First-principles data

Q: What does HSE06 hybrid DFT give for KAg₂PS₄ (space group No. 121)?
A: The calculated lowest direct bandgap is 2.62 eV.

Q: What does r2SCAN+rVV10 give for ZnInON (space group Pca21)?
A: The BTE-calculated LTC along the a axis at 300 K using r2SCAN is 24.98 W/m-K, the BTE-calculated b-direction phonon thermal conductivity κ_ph at 300 K in r2SCAN is 23.90 W/m-K, the c-axis κ_lat at 300 K from first-principles Boltzmann transport (r²SCAN) is 29.38 W/m-K, the MFP below which phonons contribute 50% of κ_lat at 300 K (r²SCAN, BTE) is 108.1 nm, the direction-averaged phonon thermal conductivity of the isotopically pure crystal at 300 K from the Boltzmann transport equation with r2SCAN is 27.41 W/m-K and the Γ_4ph/Γ_total of heat-carrying phonons at 300 K (r2SCAN, BTE) is 7.8 %.

Task: estimate the r2SCAN meta-GGA result for silver(I) orthoborate (Ag₃BO₃) (space group No. 155).
Answer: V/N 13.4 Å³/atom
In experiments on it, the volume is 13.59 Å³/atom (diffraction).

Task: estimate the r2SCAN meta-GGA result for Sr₂Mn₂O₅ (strontium manganese oxide) (space group No. 55).
Answer: ρ 5.40 g cm⁻³, energy above the lowest-energy combination of other phases -24 meV atom⁻¹ and crystal binding energy relative to isolated atoms 5.33 eV per atom

Task: estimate the r2SCAN meta-GGA result for β-beryllia(100) surface.
Answer: γ_surf 1.03 J/m^2

Task: estimate the r2SCAN+rVV10 result for SrY2Se4 (space group Pnma).
Answer: heat of formation -2.28 eV per atom

Q: What does r2SCAN meta-GGA give for CdSiN₂ (space group No. 33)?
A: The BTE-calculated LTC along the a axis at 300 K using r2SCAN is 23.93 W/m-K, the BTE-calculated b-direction phonon thermal conductivity κ_ph at 300 K in r2SCAN is 26.98 W/m-K, the c-axis κ_lat at 300 K from first-principles Boltzmann transport (r²SCAN) is 28.55 W/m-K, the MFP below which phonons contribute 50% of κ_lat at 300 K (r²SCAN, BTE) is 424.4 nm, the direction-averaged phonon thermal conductivity of the isotopically pure crystal at 300 K from the Boltzmann transport equation with r2SCAN is 27.62 W/m-K and the Γ_4ph/Γ_total of heat-carrying phonons at 300 K (r2SCAN, BTE) is 5.7 %.

Task: estimate the r2SCAN+rVV10 result for MgCdZn₂Te₄ (magnesium cadmium zinc telluride) (space group No. 82).
Answer: total magnetic moment per atom 0.00 μ_B/atom